Simulation summary

Compound & Space group & Case & measured & Method & Result \\
\hline
21R-carborundum & - & uniaxially strained by +3.6% along [1-100] & unstrained SiC (21R, R3m): a = 3.073, c = 52.78 Å (300 K); unstrained SiC (phase not stated): density = 3.2 g/cm³ (fiber) & DFT-r2SCAN & cell length a 3.158 Å; lattice parameter c 52.72 Å; mass density 3.138 g/cm3; mean nearest-neighbour distance 1.891 Å; shortest Si nearest-neighbour distance 1.889 Å; longest Si–neighbour distance in the first coordination sphere 1.930 Å \\
Sc2ZnGeO6 & R3 & - & - & DFT-HSE06 & cell length a 5.182 Å; lattice parameter c 13.95 Å; mass density 4.976 g/cm3; mean nearest-neighbour distance 1.946 Å \\
Li3AgCl4 & R3m & biaxially strained by -1% in the (0001) plane & - & DFT-r2SCAN & cell length a 3.874 Å; lattice parameter c 39.88 Å; mass density 2.599 g/cm3; mean nearest-neighbour distance 2.374 Å; shortest Li nearest-neighbour distance 2.347 Å; longest Li–neighbour distance in the first coordination sphere 2.381 Å \\
TiMo7 & P4/mmm & biaxially strained by -2% in the (001) plane & - & DFT-r2SCAN & cell length a 4.359 Å; lattice parameter c 6.397 Å; mass density 9.829 g/cm3; mean nearest-neighbour distance 2.701 Å; shortest Mo nearest-neighbour distance 2.698 Å; longest Mo–neighbour distance in the first coordination sphere 2.708 Å \\
B2Ga2Al3As7 & R3m & - & - & DFT-r2SCAN & cell length a 3.842 Å; lattice parameter c 66.64 Å; mass density 4.481 g/cm3; mean nearest-neighbour distance 2.293 Å \\
ZnV2O6 (zinc metavanadate) & Amm2 & biaxially strained by -1% in the (001) plane & unstrained ZnV2O6 (C2): density = 4350 kg/m³ & DFT-r2SCAN & cell length a 5.092 Å; b lattice parameter 5.326 Å; lattice parameter c 9.748 Å; mass density 3.307 g/cm3; mean nearest-neighbour distance 1.744 Å; shortest V nearest-neighbour distance 1.572 Å \\
SrLa2ZrO6 & R3 & - & - & DFT-PBEsol & cell length a 5.993 Å; lattice parameter c 15.13 Å; mass density 5.848 g/cm3; mean nearest-neighbour distance 2.195 Å \\
In3Al4P7 & R3m & uniaxially strained by +1.2% along [1-100] & - & DFT-PBEsol & cell length a 4.021 Å; lattice parameter c 68.30 Å; mass density 3.514 g/cm3; mean nearest-neighbour distance 2.400 Å; shortest In nearest-neighbour distance 2.497 Å; longest In–neighbour distance in the first coordination sphere 2.546 Å \\
Rb2Sc2F4Br3Cl & I4mm & biaxially strained by -4.5% in the (001) plane & - & DFT-r2SCAN & cell length a 5.488 Å; lattice parameter c 18.45 Å; mass density 3.656 g/cm3; mean nearest-neighbour distance 2.408 Å; shortest Sc nearest-neighbour distance 1.942 Å; longest Sc–neighbour distance in the first coordination sphere 1.943 Å \\
ordered Mg0.25Cd0.75S & P-4m2 & - & - & DFT-r2SCAN & cell length a 4.123 Å; lattice parameter c 11.62 Å; mass density 4.120 g/cm3; mean nearest-neighbour distance 2.511 Å \\
Ti2Ag & I4/mmm & uniaxially strained by -1% along [001] & unstrained Ti2Ag (MoSi2 type (C11b), I4/mmm): a = 2.95 Å & DFT-r2SCAN & cell length a 2.955 Å; lattice parameter c 11.72 Å; mass density 6.607 g/cm3; mean nearest-neighbour distance 2.825 Å; shortest Ti nearest-neighbour distance 2.789 Å; longest Ti–neighbour distance in the first coordination sphere 2.955 Å \\
NaHS (sodium bisulfide) & I4/m & biaxially strained by +2.4% in the (001) plane & unstrained NaHS (R-3m): density = 1.79 g/cm³ (given as specific gravity) & DFT-r2SCAN & cell length a 7.482 Å; lattice parameter c 7.804 Å; mass density 1.705 g/cm3; mean nearest-neighbour distance 1.865 Å; shortest H nearest-neighbour distance 1.351 Å; longest H–neighbour distance in the first coordination sphere 1.351 Å \\
LaY2NC2 & P-3m1 & -1% biaxial strain in the (0001) plane & - & DFT-r2SCAN & cell length a 3.573 Å; lattice parameter c 9.163 Å; mass density 5.816 g/cm3; mean nearest-neighbour distance 2.539 Å; shortest Y nearest-neighbour distance 2.485 Å; longest Y–neighbour distance in the first coordination sphere 2.561 Å \\
HfCoGe2 & P4/nmm & biaxially strained by +1.5% in the (110) plane & - & DFT-r2SCAN & cell length a 3.787 Å; lattice parameter c 8.906 Å; mass density 9.953 g/cm3; mean nearest-neighbour distance 2.532 Å; shortest Ge nearest-neighbour distance 2.348 Å; longest Ge–neighbour distance in the first coordination sphere 2.901 Å \\
antifluorite dilithium telluride & - & - & a = 6.517 Å, density = 3.39 g/cm³ (fluorite, X-ray) & DFT-r2SCAN & cell length a 6.512 Å; mass density 3.403 g/cm3; mean nearest-neighbour distance 2.820 Å; shortest Li nearest-neighbour distance 2.820 Å; longest Li–neighbour distance in the first coordination sphere 2.820 Å \\
Cu4SnPbTe6 & Cm & - & - & DFT-r2SCAN & cell length a 7.513 Å; b lattice parameter 13.14 Å; lattice parameter c 7.509 Å; mass density 6.368 g/cm3; mean nearest-neighbour distance 2.615 Å; ∠(a, c) of the conventional cell 108.7 ° \\